1. Y₃NiZn₂Al₃ (space group P6̄2m), neutral He interstitial defect, simulation box of 27 atoms: DFT-r2SCAN largest atomic shift in the host crystal 0.209 Å
2. Fe₂Si (space group P3̄m1), Ga substitutional on Si, 1 out of 12: HSE12s N(E) within ~0.4 eV of EF 0.321 states/eV per atom, spin polarization P close to the Fermi level -42.05 %, net magnetic moment of the simulation cell (spin only) 60.42 μB, largest single-site spin moment (m_max) 3.133 μB
3. CoNiAgAl3 (space group I4/mmm): DFT-PBEsol formation enthalpy -0.44 eV atom⁻¹
4. Ni₄ZnO₅ (space group Immm), (001) surface, t_film = 7.3 Å: DFT-PBEsol (remark: not the ground state) N(E) within ~0.2 eV of EF 0.646 states/eV per atom, spin polarization P close to the Fermi level -26.76 %, largest single-site spin moment (m_max) 1.278 μB
5. Ba₂AuCuAs₂ (space group P6̄m2), Cd substitutional on Cu, 1 out of 4: DFT-r2SCAN lattice constant a 4.494 Å, c 9.291 Å, average bond length at the dopant site (3 nearest neighbors) 2.725 Å, volumetric strain based on volume per atom 2.232 %
6. Hf₅MnRh₄ (space group P4/mmm), (110) surface, t_film = 6.8 Å: DFT-HSE06 magnetization M 0.28 Bohr magnetons per atom
7. V (space group Fd3̄m), (001) surface, t_film = 4.6 Å: TM work function φ 3.75 eV [experiment: V (Im-3m): work function = 4.3 eV]
8. Rh₂CoAl₄ (space group P4/mmm), Ir substitutional on Rh (site 1 of 2), 1 out of 8: DFT-HSE06 substitutional energy 0.11 eV
9. NaNiAsO₄ (space group R3̄): DFT-r2SCAN lattice constant a 4.942 Å, c 26.40 Å [experiment: a = 4.955, c = 26.47 Å]
10. InTe (space group R-3m), sheet, 3 layers: HSE06+D3 cleavage energy 0.17 J m-2
11. Co₂NiCu₅ (space group Pmm2), neutral Co antisite on the Cu site (site 4 of 5), 32-atom simulation cell, with respect to the elemental phases: DFT (LDA) (remark: doubtful: it includes the strain energy of another functional's geometry) ΔEf 0.55 eV
12. Au₅BiS₄ (space group P1̄), (100) surface, t_film = 4.0 Å: DFT-r2SCAN E_surf 0.35 J m-2
13. Sb₂S₃, neutral missing S atom (site 2 of 3) in a sheet, simulation box of 30 atoms: DFT (LDA) E_vac − E_CBM 4.16 eV
14. Lu₅Ir₂ (space group C2/c), (001) surface, t_film = 3.5 Å: DFT-HSE06 theoretical VBM–CBM gap 0.00 eV
15. Y₂IrIn (space group P4/mmm), (110) surface, t_film = 9.7 Å: HISS (remark: doubtful: it includes the strain energy of another functional's geometry) E_surf 1.05 J m-2
16. Zr₃TiMo₂N₆ (space group C2/m), (100) surface, t_film = 15.5 Å: DFT-HSE06 theoretical VBM–CBM gap 0.00 eV